DFT results

AlIn2Sb3 in P3m1 (-2% uniaxial strain along [11-20]) was studied in WC, where its calculated smallest direct gap equals 0.262 eV.

Within HSE06@PBE, Cd2YNbO6 in Cc is found to have a calculated smallest direct gap of 4.260 eV.

Within HSE06@PBE, O9SnSr3Zr2 in P4/mmm (at 4 GPa) is found to have a calculated smallest direct gap of 5.231 eV.

AlO6Sr2Ta in P4/mmm (-1% uniaxial strain along [100]) was studied in HSE06@PBE, where its calculated smallest direct gap equals 3.587 eV.

Within WC, ordered Ga0.6Al0.4N in I-4m2 (+1% uniaxial strain along [001]) is found to have a calculated smallest direct gap of 2.300 eV. Measurements on Ga0.6Al0.4N (alloy, wurtzite, P63mc) find a band gap of 4.22 eV (film, 295 K, optical transmission).

MgCd2ZnS4 in Pm (+2.4% biaxial strain in the (001) plane, other dimensions held) was studied in HSE06@PBE, where its calculated smallest direct gap equals 2.545 eV.

A 2D sheet of HfSe2 was studied in DFT-HSE06, where its calculated smallest direct gap equals 2.293 eV.

BLaN2 in P-1 (+3% biaxial strain in the (010) plane) was studied in r2SCAN+D3(BJ), where its calculated smallest direct gap equals 2.627 eV.

A 2D sheet of B2InN3 (+3% uniaxial strain in its plane, at right angles to a shortest lattice vector, other dimensions held) was studied in DFT-PBE, where its calculated smallest direct gap equals 3.012 eV.

Within HSE06@PBE, α-CdIn2Se4 (+0.5% biaxial strain in the (001) plane) is found to have a calculated smallest direct gap of 1.674 eV. As measured, unstrained CdIn2Se4 (P-42m) has a smallest direct gap of 1.72 eV (photocurrent spectral response in a photoelectrochemical cell).

GeSi5 in P3m1 was studied in DFT-HSE06, where its calculated smallest direct gap equals 2.057 eV.

N4Si2Zr in Pm was studied in PBE0@PBE, where its calculated smallest direct gap equals 4.306 eV.

MgZnO2 in P4/mmm was studied in GW (G₀W₀@PBE), where its calculated smallest direct gap equals 4.035 eV. Experiment gives MgZnO2 (alloy, P63mc) a band gap of 4.5 eV (film).

NaCl-type BrK was studied in GW (G₀W₀@LDA), where its calculated smallest direct gap equals 6.943 eV. When it is measured, the band gap is 7.4 eV.

NaO in P-62m (-2.4% biaxial strain in the (11-20) plane) was studied in GW (G₀W₀@PBEsol), where its calculated smallest direct gap equals 5.613 eV.

Within DFT-PBEsol, Al5N6Y in P2/m is found to have a calculated smallest direct gap of 1.828 eV.

ordered In0.5Al0.5N in R-3m (+0.5% biaxial strain in the (0001) plane) was studied in WC, where its calculated smallest direct gap equals 2.116 eV. As measured, In0.5Al0.5N (alloy, wurtzite, P63mc) has an optical gap of 2.56 eV (film, sputtered on sapphire, degenerate n-type 10^20-10^21 cm-3, Burstein-Moss shifted).

Al2BiLaO6 in P-3m1 was studied in WC, where its calculated smallest direct gap equals 2.470 eV.

Within HSE06@PBE, AuCsTe in Pmma is found to have a calculated smallest direct gap of 1.695 eV.

ferroelectric orthorhombic HfO2 (+3% biaxial strain in the (001) plane, other dimensions held) was studied in DFT-HSE06, where its calculated smallest direct gap equals 6.330 eV. Experiment gives unstrained HfO2 (monoclinic, P21/c) a smallest direct gap of 5.61 eV (powder, 300 K, diffuse reflectance).

ilmenite CdTiO3 in R-3 (+2% biaxial strain in the (0001) plane) was studied in DFT-HSE06, where its calculated smallest direct gap equals 4.697 eV. As measured, CdTiO3 (R-3) has a band gap of 4.0 eV (film, 151.04 nm, UV-Vis transmission).

Li2O in Fm-3m (+1.2% biaxial strain in the (001) plane) was studied in GW (G₀W₀@PBE), where its calculated smallest direct gap equals 7.419 eV.

Within DFT-PBEsol, ordered BaZr0.5Ti0.5O3 in Fm-3m (+3% biaxial strain in the (001) plane) is found to have a calculated smallest direct gap of 2.079 eV.

In2PAs in P-4m2 was studied in DFT-PBEsol (remark: doubtful: the gap is so narrow that the bands may be crossed or inverted), where its calculated smallest direct gap equals 0.083 eV.